Computed values

compound; symmetry; system; method; remark; result; measured
Sc2InGaO6; R3; -; GGA-PBEsol; without LO-TO splitting; highest-frequency Γ mode without LO–TO splitting 633 cm⁻¹; -
Ag6TeSe5; P3m1; ε_[0001] = +0.75%, uniaxial; GGA-PBEsol; -; "cell parameter a 4.286 angstrom; unit cell dimension c 18.82 angstrom; calculated density 6.487 g/cm3; mean nearest-neighbour distance 2.538 angstrom; smallest first-neighbour distance of silver 2.550 angstrom; largest Ag–ligand distance in the first coordination shell 2.715 angstrom"; -
ferroelectric NaNO2; -; +2% axial strain along [010] at fixed cross-section; SCAN; -; effective mass of electrons 3.12 mₑ; -
hcp Al; P63/mmc; started as hcp; EAM (force field); -; "polycrystalline shear modulus in the Voigt-Reuss-Hill approximation 19.95 GPa; isotropic Young's modulus in the Voigt–Reuss–Hill (VRH) scheme 54.35 GPa; E − E_fcc 27.79 meV per atom"; "Al (Fm-3m): shear modulus 25 GPa; Al (fcc, Fm-3m): Young's modulus 68.9 GPa"
SbSe; Fm-3m; -; AM05; -; volume 25.8 Å^3/atom; -
Fe2Co2PtNi3; P4mm; ε_[001] = -1%, uniaxial; EAM (force field); -; volume 11.4 Å^3/atom; -
NdNiPdAl3; P63/mmc; -1.5% biaxial strain in the (0001) plane, other dimensions held; GGA-PBEsol; -; "largest on-site spin moment 2.992 μB; half-trace of the in-plane stress tensor (compression negative) -3.976 GPa"; -
MnFePd3Ni3; Pmmm; ε_[010] = +2.4%, uniaxial; GGA-PBEsol; -; "average DOS within approximately ±0.2 eV of the Fermi level 0.687 states/eV per atom; spin polarization near the Fermi level -39.61 %; largest on-site spin moment 3.665 μB; E_strain 3.786 meV per atom; uniaxial stress σ (positive in tension) 4.083 GPa"; -
Al4Te2SeS; Pm; +1% biaxial strain in the (100) plane; GGA-PBE; -; effective mass of electrons 0.56 mₑ; -
MnZn2O3; Immm; -; r²SCAN; -; largest on-site spin moment 4.500 μB; -
GeSi3; R3m; -1% biaxial strain in the (0001) plane; LDA; -; calculated direct gap Eg,dir 1.388 eV; -
PrFeIrSi2; P4/nmm; -; GGA-PBE; -; "cell parameter a 4.127 angstrom; unit cell dimension c 9.783 angstrom"; -
AgGa3; Cmmm; -; SevenNet-l3i5 (machine-learned potential); doubtful: it relaxed to a cell whose proportions differ from the given one's by over 8%; E_form 0.05 eV/atom; -
Ru; -; under 6 GPa pressure; GGA-PBE; -; "average DOS within approximately ±0.2 eV of the Fermi level 0.787 states/eV per atom; mean carrier speed at the Fermi energy 6.869 10⁵ m/s"; -
Cu2O; Pn-3m; -; HSEsol; -; calculated direct gap Eg,dir 2.022 eV; band gap 2.17 eV (0 K, direct)
GaP; -; -; LDA; without LO-TO splitting; highest-frequency Γ mode without LO–TO splitting 368 cm⁻¹; highest zone-centre phonon 367.3 cm⁻¹ (zinc blende, 300 K, Raman scattering)